## NiAg8In5 (Amm2), -1% biaxial strain in the (001) plane
PET-OMAD-S (machine-learned potential) results
ΔE vs. the undeformed cell: 1.291 meV atom⁻¹
direction-averaged in-plane stress σ_ip (positive for tension): -1.195 GPa

## Te (P3₁21, #152), under uniaxial strain of -1.2% in the [0001] direction
DFT (r2SCAN) results
computed minimum direct energy gap: 0.653 eV
expt.: unstrained Te (trigonal, P3121): band gap = 0.32 eV (quoted from earlier literature)

## NbZrSe₄ (P2/m, #10), under uniaxial strain of -1.5% in the [001] direction
DFT (LDA) results
near-Fermi-level density of states (DOS, window half-width ≈ 0.2 eV): 0.456 states/eV per atom

## TiNi7 (P-6m2)
AM05 results
remark: doubtful
near-Fermi-level density of states (DOS, window half-width ≈ 0.2 eV): 1.591 states/eV per atom

## SnCoMg₂ (P6₃/mmc, #194), under biaxial strain of +0.5% in the (0001) plane
DFT (r2SCAN) results
volume: 18 A^3/atom

## Co₃GeTe₄ (I4̄2m, #121)
DFT (r2SCAN) results
volume: 27 A^3/atom

## ScTi2As (Cmcm)
MACE-MPA-0 (machine-learned potential) results
E_form: -0.7 eV/atom

## ZnHgPbSe₃ (P3m1, #156)
PET-OMat-S (machine-learned potential) results
lowest optical phonon frequency at Γ (imaginary shown as negative): 10.68 cm⁻¹

## SbSe₂ (C2/m, #12), with the lattice vectors of AsSe₂
rev-vdW-DF2 results
remark: doubtful: it relaxed to a cell whose proportions differ from the given one's by over 8%
average electron effective mass: 0.22 m_0

## HfV2WO10 (P4), at 10 GPa
DFT (r2SCAN) results
remark: doubtful
average electron effective mass: 1.44 m_0

## Ni₄Mo (I4/m, #87), +2% biaxial strain in (110), no Poisson relaxation
DFT (r2SCAN) results
near-Fermi-level density of states (DOS, window half-width ≈ 0.2 eV): 1.039 states/eV per atom
ΔE vs. the undeformed cell: 14.34 meV atom⁻¹
direction-averaged in-plane stress σ_ip (positive for tension): 10.01 GPa

## ZnAuSr₂ (P2₁/m, #11), with the lattice vectors of Sr₂RhZn
DFT-PBEsol results
near-Fermi-level density of states (DOS, window half-width ≈ 0.2 eV): 0.595 states/eV per atom